{"compound": "Ti3Pt3Ge2Si", "space_group": "Imm2", "method": "SevenNet-l3i5 (machine-learned potential)", "bulk modulus K [GPa]": 147}
{"compound": "hexagonal tantalum diboride", "method": "rev-vdW-DF2", "bulk modulus K [GPa]": 305, "observed": "bulk modulus = 336.3 GPa (AlB2-type hexagonal, powder, equation of state from high-pressure X-ray diffraction)"}
{"compound": "MgCuP", "space_group": "P4/nmm", "method": "HSE06", "bulk modulus K [GPa]": 96}
{"compound": "Rh3AgCu4", "space_group": "P2/m", "method": "PET-OMat-S (machine-learned potential)", "bulk modulus K [GPa]": 166}
{"compound": "niobium carbide (NbC)", "space_group": "P6_3/mmc", "method": "PET-MAD-S 1.6 (machine-learned potential)", "bulk modulus K [GPa]": 258, "observed": "NbC (Fm-3m): bulk modulus = 296 GPa"}
{"compound": "InSbS4", "space_group": "P-1", "method": "SevenNet-l3i5 (machine-learned potential)", "bulk modulus K [GPa]": 13}
{"compound": "Pb3BeSSe3", "space_group": "Cm", "method": "PBEsol", "bulk modulus K [GPa]": 27}
{"compound": "Fe3Co3PdNi5", "space_group": "Pmm2", "method": "EAM (force field)", "bulk modulus K [GPa]": 156}